{"formula": "RbCuMnS2", "sg": "I-4m2, #119", "xc": "r2SCAN meta-GGA", "largest atomic moment [μB]": 3.97, "magnetisation [T]": 0.00, "lead of parallel spins over the best other order [meV per magnetic atom]": -156}
{"formula": "LiVO(PO4)·2H2O", "sg": "Cmce", "xc": "r²SCAN+U", "remark": "the magnetic order is undecided", "largest atomic moment [μB]": 0.71, "magnetisation [T]": 0.09, "lead of parallel spins over the best other order [meV per magnetic atom]": 0.0}
{"formula": "Nb4O5", "sg": "P4_2/nmc, #137", "xc": "r2SCAN meta-GGA", "largest atomic moment [μB]": 0.17, "magnetisation [T]": 0.00, "lead of parallel spins over the best other order [meV per magnetic atom]": -13}
{"formula": "Mg3MnTe4", "sg": "P-4m2, #115", "xc": "r²SCAN+rVV10", "largest atomic moment [μB]": 4.37, "magnetisation [T]": 0.00, "lead of parallel spins over the best other order [meV per magnetic atom]": -53}
{"formula": "Co5Ir", "sg": "P-62m", "xc": "r2SCAN meta-GGA", "largest atomic moment [μB]": 1.97, "magnetisation [T]": 1.66, "size of the spin polarisation at Fermi level [%]": 64, "lead of parallel spins over the best other order [meV per magnetic atom]": 137}
{"formula": "Fe2Co3Al", "sg": "P-3m1", "xc": "r2SCAN meta-GGA", "largest atomic moment [μB]": 3.00, "magnetisation [T]": 1.71, "size of the spin polarisation at Fermi level [%]": 100, "lead of parallel spins over the best other order [meV per magnetic atom]": 142}
{"formula": "Y3C2", "sg": "C2/m", "xc": "r2SCAN meta-GGA", "largest atomic moment [μB]": 0.05, "magnetisation [T]": 0.11, "size of the spin polarisation at Fermi level [%]": 48}
{"formula": "Gd6MnPo2", "sg": "P-62m, #189", "xc": "r2SCAN meta-GGA", "largest atomic moment [μB]": 7.58, "magnetisation [T]": 1.93, "size of the spin polarisation at Fermi level [%]": 25, "lead of parallel spins over the best other order [meV per magnetic atom]": -143}
{"formula": "CrNiAs", "sg": "P-62m, #189", "xc": "r2SCAN meta-GGA", "largest atomic moment [μB]": 3.19, "magnetisation [T]": 0.91, "size of the spin polarisation at Fermi level [%]": 17, "lead of parallel spins over the best other order [meV per magnetic atom]": 79, "experiment": "ordered moment = 1.25 μB (powder, for Cr, neutron diffraction), saturation moment per atom = 0.3713 μB (powder, 4.2 K, SQUID magnetometry)"}
{"formula": "Fe2AlO4 spinel", "xc": "r²SCAN+U", "largest atomic moment [μB]": 3.77, "magnetisation [T]": 0.00, "lead of parallel spins over the best other order [meV per magnetic atom]": -4}
{"formula": "CoOs3", "sg": "Pmmm, #47", "xc": "r2SCAN meta-GGA", "largest atomic moment [μB]": 1.72, "magnetisation [T]": 0.06, "size of the spin polarisation at Fermi level [%]": 3, "lead of parallel spins over the best other order [meV per magnetic atom]": -16}
{"formula": "Ba2Mn(OH)6", "sg": "P21/c", "xc": "r²SCAN+U", "largest atomic moment [μB]": 4.22, "magnetisation [T]": 0.00, "lead of parallel spins over the best other order [meV per magnetic atom]": -2}